Calculations on K₂HfTeO₆ [Fm3̄m] (+2.4% uniaxial strain along [001], other dimensions held) with HSE06 yield a theoretical lowest direct bandgap of 4.108 eV.
Calculations on B₅P₂As₂Sb [R3m] with optB86b-vdW yield a theoretical lowest direct bandgap of 1.707 eV.
With WC, we obtain for LiScSeTe [P3m1] a theoretical lowest direct bandgap of 1.342 eV.
Calculations on Sn2GeSi7 [R3m] with r2SCAN+SOC yield a theoretical lowest direct bandgap of 0.389 eV.
With r2SCAN0+SOC, we obtain for Zn₄SSe₂Te [I4̄2m] (-3% uniaxial strain along [001], other dimensions held) a theoretical lowest direct bandgap of 3.345 eV, an energy relative to the unstrained structure of 6.124 meV/atom and a σ (uniaxial, tension positive) of -2.842 GPa.
With HSE06, we obtain for YGaF₆ [Fm3̄m] a theoretical lowest direct bandgap of 8.965 eV.
With r2SCAN+D3(BJ)-ATM, we obtain for CaSnO3 [Cmcm] (-2% uniaxial strain along [100]) a theoretical lowest direct bandgap of 3.597 eV.
As measured, Sr2MgMoO6 (P-1) has an optical gap of 2.7 eV (at room temperature, from the onset of optical absorption). With TASK, we obtain for strontium magnesium molybdenum oxide [P1̄] a theoretical lowest direct bandgap of 2.938 eV.
With PBE0, we obtain for Al₄PAs₂Sb [R3m] (+2% uniaxial strain along [0001]) a theoretical lowest direct bandgap of 1.992 eV.
Calculations on Sn₂Ge₃SeTe₄ [R3m] (-0.8% biaxial strain in the (11-20) plane) with rVV10 yield a theoretical lowest direct bandgap of 0.567 eV.
With HISS+SOC, we obtain for SnSi₂Ge₃ [P3m1] (remark: doubtful: the gap is so narrow that the bands may be crossed or inverted) a theoretical lowest direct bandgap of 0.083 eV.
Calculations on Ge2Zn3O5 [Cm] with GW (G₀W₀@HSE06) yield a theoretical lowest direct bandgap of 3.932 eV.
Calculations on Al₆N₅P [P31m] (+2.4% biaxial strain in the (0001) plane, other dimensions held) with DD-PBE0 yield a theoretical lowest direct bandgap of 4.281 eV.
With HSE06, we obtain for Y₃Sc₂InN₆ [P4/mmm] a theoretical lowest direct bandgap of 1.222 eV.
With WC, we obtain for Cs₂NaAsBr₆ [Fm3̄m] a theoretical lowest direct bandgap of 2.660 eV.
With HSE06, we obtain for K₂Ca₂BiAs [P4mm] (+0.75% biaxial strain in the (001) plane) a theoretical lowest direct bandgap of 1.668 eV.
With PBEsol+D3, we obtain for KF₂ [R3̄m] a theoretical lowest direct bandgap of 1.584 eV.
With HSE06, we obtain for Cs₂HgClBr₃ [Immm] a theoretical lowest direct bandgap of 3.121 eV.
Experiment gives BaAl2S4 (cubic, Pa-3) a band gap of 4.1 eV. With PBEsol, we obtain for barium aluminum sulfide [I422] a theoretical lowest direct bandgap of 3.817 eV.
When CuAlBr4 (P-42c) is measured, the optical gap is 4.39 eV (powder, diffuse reflectance onset). Calculations on cuprous aluminum tetrabromide [I4̄] with HSE06 yield a theoretical lowest direct bandgap of 4.236 eV, a Hill shear modulus of 5.12 GPa, a Hill-averaged Young's modulus of 12.16 GPa, an elastic modulus C11 of 11.17 GPa, an elastic modulus C12 of 0.34 GPa and an elastic modulus C13 of 6.45 GPa.
As measured, ZnSnO3 (R-3) has a band gap of 3.7 eV (powder, optical absorption). Calculations on ilmenite-type zinc tin trioxide with HSE06 yield a theoretical lowest direct bandgap of 3.435 eV.
With HSE06, we obtain for MgCdZn₄Te₆ [P3m1] a theoretical lowest direct bandgap of 1.925 eV.
Calculations on stannic chloride [C2/c] (at 3 GPa) with r2SCAN+D3(BJ) yield a theoretical lowest direct bandgap of 3.474 eV.
Experiment gives In0.5Al0.5P (zincblende random alloy, F-43m) a smallest direct gap of 2.6 eV (film, low-temperature optical absorption). Calculations on InAlP2 [P3m1] (+3% biaxial strain in the (0001) plane, other dimensions held) with PBEsol+D3(BJ) yield a theoretical lowest direct bandgap of 1.380 eV.
Calculations on Rb₄Na₂AsP [P6̄m2] with HSE06 yield a theoretical lowest direct bandgap of 0.708 eV.
With PBEsol, we obtain for In3Al3Sb2As4 [P3m1] (at 4 GPa) a theoretical lowest direct bandgap of 0.397 eV.
With HSE06, we obtain for RbCsSc₂Se₄ [P6̄m2] (on the lattice of RbCsSc2S4) a theoretical lowest direct bandgap of 3.021 eV.
Calculations on Al₇P₄Sb₃ [R3m] (on the lattice of Ga7P4Sb3) with Hartree-Fock+SOC yield a theoretical lowest direct bandgap of 6.218 eV.
With HSE06, we obtain for GeSi₂ [I4₁/amd] a theoretical lowest direct bandgap of 1.069 eV.
With OFR2, we obtain for ZnGa2SiAs4 [I-42m] (-2% biaxial strain in the (100) plane) a theoretical lowest direct bandgap of 1.131 eV.
With HSE06, we obtain for FrInO₂ [I4̄2d] (+1% uniaxial strain along [100]) a theoretical lowest direct bandgap of 3.064 eV.
Experimentally, Mg3N2 (Ia-3) has a band gap of 2.8 eV. Calculations on Mg3N2 [P63/mmc] with HSE06 yield a theoretical lowest direct bandgap of 2.528 eV.